* Ga₂Al (No. 123), (001) surface, film thickness 12.2 Å: LDA computed band gap 0.0 eV
* Nb₅Te₄ (No. 87), point defect Ta_Nb (12-fold site), 1 of 15 replaced: optPBE-vdW (remark: doubtful: it includes the strain energy of another functional's geometry) substitution energy 0.2 eV
* ZrVMoGa₄ (No. 119): PBEsol density of states within about 0.4 eV of the Fermi level 0.525 states/eV per atom, shear modulus (Hill average) 90.65 GPa, Young's modulus (Hill average) 227.9 GPa, highest zone-centre vibration of the computed cell 303.0 cm⁻¹, energy of mixing from ZrV2Ga4 and ZrMo2Ga4 in the I4/mmm structure -11.87 meV/atom, Poisson's ratio (Hill average) 0.257
* Nb₄Si₃ (No. 139): SevenNet-l3i5 (machine-learned potential) volume 16 Å³/atom
* Ta₂V₂CN₃ (No. 156), point defect Hᵢ[0], supercell of 32 atoms: r²SCAN+D3(BJ) density of states within about 0.4 eV of the Fermi level 0.567 states/eV per atom
* ZrNbTe₄ (No. 164): PBEsol+DMFT largest lasting moment of a d shell in the paramagnet 0.323 μB, largest instantaneous moment of a d shell 1.806 μB
* CaMgAl₄ (No. 216), point defect Cd_Al, dopant: Cd, 6.25%: r2SCAN density of states within about 0.4 eV of the Fermi level 0.481 states/eV per atom
* Co₃Cu₄ (No. 146): MACE-MPA-0 (machine-learned potential) bulk modulus 151 GPa
* Pt₂In₃, (0001) film, ca. 11 Å thick, outermost indium exchanged for gallium: WC density of states within about 0.2 eV of the Fermi level 0.339 states/eV per atom
* tritin tetroxide (No. 14), point defect Zr_Sn (6-fold site), dopant: Zr, 8.33%: HSE03 computed widest gap near the Fermi level 2.428 eV, computed gap between filled and empty levels 2.428 eV [experiment: Sn3O4 (P21/c): band gap 2.61 eV (nanostructure, diffuse reflectance)]
* O₂I (No. 14), point defect v_O[0] (site 1 of 4), supercell of 24 atoms: r²SCAN+D3(BJ) mean outward shift of the defect site's first shell of neighbours -0.177 Å, largest shift of a host atom 0.707 Å
* Cd₂ZnSeSTe (No. 8): Stillinger-Weber (force field) volume 27 Å³/atom